- antifluorite Mg2Ge [Fm-3m], (111) surface, 7.4 Å film: HSE06@PBE ionization potential 3.61 eV
- Ga5Al2As5Sb2 [Cm]: r2SCAN lattice constant a 7.119 Å, lattice constant b 4.110 Å, lattice constant c 23.63 Å
- Nb2MoCrN4 [Pm], neutral N vacancy (V(N)) (next to 3 Mo and 3 Nb), simulation box of 32 atoms: r2SCAN density of states within about 0.4 eV of the Fermi level 0.314 states/eV per atom, net spin moment of the cell 0.089 μB, largest spin moment on one atom 2.380 μB
- Nb3V [Fm-3m]: PET-MAD-S 1.6 (machine-learned potential) formation energy 0.03 eV per atom
- SnTe2 [R-3m]: rev-vdW-DF2 formation energy -0.12 eV per atom
- Cu4Cd2Ge2SeSTe6 [Cm]: MACE-MPA-0 (machine-learned potential) bulk modulus 44 GPa
- Cd3Hg2SeTe4 [R3m]: PBEsol (remark: without LO-TO splitting) highest zone-center phonon frequency 163 cm⁻¹
- AuGa, (10-10) film, about 10 Å thick, with Pb for the outermost Ga: BEEF-vdW work function 3.95 eV
- Li2PbGeS3Se [Cm]: HSE03 calculated smallest direct gap 2.879 eV
- cubic Ti2C, substitutional P on the C site (P(C)), 25% P doping: HSEsol density of states within about 0.4 eV of the Fermi level 0.500 states/eV per atom
- ZrCoBC(100) surface [P4/nmm], 5.0 Å thick: SevenNet-0 (machine-learned potential) surface energy 2.37 J/m²
- CsCu2Cl2I [P21/m], neutral I self-interstitial (I(i)), simulation box of 24 atoms: PBEsol calculated widest gap near the Fermi level 1.262 eV, calculated gap between filled and empty levels 0.000 eV
- NiAgCu6 [Pm], neutral B at an interstitial site (B(i)), simulation box of 32 atoms: r2SCAN density of states within about 0.4 eV of the Fermi level 0.358 states/eV per atom
- B2 YZn: PET-OMAD-S (machine-learned potential) volume 21.8 Å³ per atom [experiment: volume 22.56 Å³/atom (diffraction)]
- CaRuC [P4/nmm]: MS-PBEl density of states within about 0.4 eV of the Fermi level 0.467 states/eV per atom
- Fe11Si5 [Pm-3m], substitutional Ni on the Fe site (Ni(Fe)) (next to 3 Fe and 5 Si), 1 in every 22 substituted: HSE06 (remark: doubtful: it includes the strain energy of another functional's geometry) substitution energy -1.57 eV